Computed values

At the MS1 level, Cd5ZnSe3Te3 (space group P3m1) (remark: doubtful: it includes the strain energy of another functional's geometry) shows a formation energy from the elements of -0.52 eV atom⁻¹.
At the rVV10 level, C2H12N12O4 (space group C2/c) (at 2 GPa) (remark: doubtful: two programs disagree under rVV10) shows an electron band mass of 8.53 m_e.
According to PBEsol, Pd5AuBi4 (space group Immm) (at 8 GPa) has a density of states within about 0.2 eV of the Fermi energy of 0.421 states/eV per atom.
According to PBEsol, In2AgSb (space group Amm2) (on the lattice of In2AuSb) has a Fermi velocity averaged over the Fermi surface of 8.490 10⁵ m/s.
At the r²SCAN level, WTiSn2Se8 (space group C2/m) shows a density ρ of 5.926 g cm⁻³, a mean nearest-neighbour distance of 2.582 Å, a cell length a of 13.07 Å, a b of 7.822 Å, a lattice parameter c of 7.213 Å and a lattice angle β of the conventional cell of 123.2 deg.
According to HSE06, MgPdPtGe2 (space group I-4m2) has a cell volume per atom of 18.0 A^3/atom.
According to HSE06+D3, C6H10F6N2Si (space group P2/c) (at 8 GPa) has a distance from C to its farthest first-shell neighbor of 1.435 Å and a dilatation ΔV/V of -19.94 %.
According to rMS-RPBEl, Bi2Se3O10 (space group C2/c) has a calculated bandgap energy of 3.78 eV.
According to HSE06+D3, alpha-carbon tetrafluoride (at 3 GPa) has an electron band mass of 0.64 m_e.
According to r²SCAN, Ru5NiSi6 (space group C2/m) (+1% uniaxial strain along [010]) has a cell length a of 12.20 Å, a b of 4.157 Å, a lattice parameter c of 7.061 Å, a density ρ of 8.260 g cm⁻³, a mean nearest-neighbour distance of 2.477 Å and a shortest bond length from Ni to its first coordination sphere of 2.458 Å.
According to r²SCAN, AlCuSSe (space group C2/m) has an Al-site bond length averaged over the 9 nearest neighbours of 2.797 Å.
At the r²SCAN level, Mg3HfCo8 (space group P3m1) shows a calculated bandgap energy of 0.00 eV.
At the PBEsol+DMFT level, KAgRuCl6 (space group P312) shows a largest local d moment surviving at long times in the paramagnet of 1.754 μB and a largest unscreened (instantaneous) d-shell local moment of 2.127 μB.
At the PBEsol level, ordered HgSn2Se2.5Te0.5 (space group P3m1) shows a density ρ of 7.520 g cm⁻³, a mean nearest-neighbour distance of 2.934 Å, a cell length a of 4.221 Å, a lattice parameter c of 20.01 Å and a Hg-site bond length averaged over the 6 nearest neighbours of 2.926 Å.
At the r²SCAN level, Zr2CN (space group C2/m) shows a Zr-site bond length averaged over the 6 nearest neighbours of 2.326 Å.
At the LDA level, HfV2N (space group Cmmm) (on the lattice of HfTi2N) shows a density of states within about 0.2 eV of the Fermi energy of 1.242 states/eV per atom, a Fermi velocity averaged over the Fermi surface of 1.902 10⁵ m/s, an electron spin polarization in an energy window around EF of 2.80 % and a maximum atom-resolved spin moment of 0.120 μB.
At the r2SCAN+rVV10 level, 1T-VTe2 (space group P-3m1) (+1.5% biaxial strain in the (0001) plane) shows a density of states within about 0.2 eV of the Fermi energy of 0.795 states/eV per atom, a Fermi velocity averaged over the Fermi surface of 2.473 10⁵ m/s, an electron spin polarization in an energy window around EF of 73.06 %, a maximum atom-resolved spin moment of 1.637 μB, a strain energy Es of 2.899 meV per atom and a mean in-plane stress (negative in compression) of 1.227 GPa.
Experiment gives SiC (F-43m) a formation enthalpy of -65.3 kJ/mol (β, cubic, 298 K). At the HSE06 level, 3C-silicon carbide (space group F-43m) (remark: doubtful: it includes the strain energy of another functional's geometry) shows a formation energy from the elements of -0.31 eV atom⁻¹.
At the HSE06 level, Sr3TiSiO7 (space group I4mm) shows a density ρ of 5.208 g cm⁻³, a mean nearest-neighbour distance of 2.030 Å, a cell length a of 3.811 Å, a lattice parameter c of 19.79 Å and a Si-site bond length averaged over the 6 nearest neighbours of 1.853 Å.
At the PET-OMAD-S (machine-learned potential) level, Mg3ZnHg2S4Se2 (space group P1) shows an isotropic shear modulus μ (Hill approximation) of 17.08 GPa, an isotropic Young's modulus in the Voigt–Reuss–Hill (VRH) scheme of 46.55 GPa, a VRH Poisson's ratio of 0.362, a polycrystalline longitudinal sound velocity of 4.064 km s⁻¹, a transverse sound velocity vt of the polycrystalline aggregate of 1.887 km s⁻¹ and a θD^el of 219.9 K.
At the WC level, CaAuCd3 (space group I4mm) shows a density of states within about 0.2 eV of the Fermi energy of 0.486 states/eV per atom.
As measured, unstrained SrTa2O6 (Pnma) has a volume of 13.12 Å³/atom (diffraction). According to HSE06, SrTa2O6 (space group C2/m) (+1% biaxial strain in the (100) plane) has a cell volume per atom of 15.0 A^3/atom.
According to RS-DDH, C14H14N4O6 (space group P-1) (at 4.5 GPa) has a calculated bandgap energy of 4.55 eV.
According to rVV10, GaSiSbN4 (space group R3) has a directionally averaged hole effective mass (harmonic mean) of 1.508 m_e.